crystal & space group & method & remark & formation enthalpy [eV/atom] & experiment \\
\hline
W$_3$Nb$_2$TaC$_5$ & Cm, no. 8 & revPBE & doubtful: it includes the strain energy of another functional's geometry & -0.3 & - \\
HfSiO$_4$ & Pmma, no. 51 & SevenNet-l3i5 (machine-learned potential) & - & -3.0 & HfSiO4 (I41/amd): formation enthalpy = -2050 kJ/mol (powder, 298 K, drop solution calorimetry) \\
C54 TiSi$_2$ & Fddd, no. 70 & PBE & - & -0.6 & formation enthalpy = -171 kJ/mol (solute-solvent drop calorimetry) \\
Ga$_2$Zr$_3$ & P4/mbm, no. 127 & PBE & doubtful: it includes the strain energy of another functional's geometry & -0.5 & - \\
GaInS$_3$ & R32, no. 155 & PBE+D4 & doubtful: it includes the strain energy of another functional's geometry & -0.7 & - \\
PdNiIn3 & P3m1 & PBEsol & - & -0.3 & - \\
Mo$_3$Ta$_3$N$_4$ & P4mm, no. 99 & PET-OMat-S (machine-learned potential) & - & -0.8 & - \\
hexagonal Y$_2$O$_3$ & P$\bar{3}$m1, no. 164 & r²SCAN & doubtful: it includes the strain energy of another functional's geometry & -3.8 & Y2O3 (cubic, Ia-3): formation enthalpy = -1905 kJ/mol, or -3.949 eV/atom (thermochemical tables) \\
ordered Sn$_{0.25}$Si$_{0.75}$ & R3m, no. 160 & PBE & - & 0.1 & - \\
Ir4PdPtNi2Si8 & Cm & LDA & doubtful: it includes the strain energy of another functional's geometry & -0.7 & - \\
Ni$_4$PdCoSi$_{12}$ & Cmmm, no. 65 & LDA & doubtful: it includes the strain energy of another functional's geometry & -0.5 & - \\
CdHgTe2 & P3m1 & r²SCAN & doubtful: it includes the strain energy of another functional's geometry & -0.4 & - \\
Mo$_2$ZrHf$_3$N$_6$ & R3, no. 146 & r²SCAN & - & -1.1 & - \\
Rb2KAsCl6 & Fm-3m & PBEsol+D3(BJ) & doubtful: it includes the strain energy of another functional's geometry & -1.6 & - \\
CrZr$_4$N$_5$ & Immm, no. 71 & PBEsol & - & -1.6 & - \\
ordered ZnSe$_{0.25}$S$_{0.75}$ & P$\bar{4}$3m, no. 215 & PBEsol & - & -0.8 & - \\
Ag$_{10}$P$_2$S$_8$ICl$_3$ & Cm, no. 8 & PBEsol & - & -0.3 & - \\
orthorhombic CaZrO3 & Pnma & PBEsol & doubtful: it includes the strain energy of another functional's geometry & -3.4 & formation enthalpy = -1767 kJ/mol (298 K, Kubaschewski's thermochemical tables) \\
GeSb$_2$Se$_2$Te$_2$ & R3m, no. 160 & r2SCAN+rVV10 & doubtful: it includes the strain energy of another functional's geometry & -0.1 & - \\
AlIn3GaP3As2 & Pm & MS2 & doubtful: it includes the strain energy of another functional's geometry & -0.3 & - \\
InSb$_3$Te$_6$ & Cm, no. 8 & LDA & - & -0.2 & - \\
ordered In$_{0.8}$Al$_{0.2}$As & R3m, no. 160 & PBEsol & doubtful: it includes the strain energy of another functional's geometry & -0.2 & - \\
RbNaF2 & P4/mmm & r²SCAN & - & -2.8 & - \\
ordered Mg$_{0.75}$Zn$_{0.25}$Te & P6$_3$mc, no. 186 & PBEsol & doubtful: it includes the strain energy of another functional's geometry & -0.7 & - \\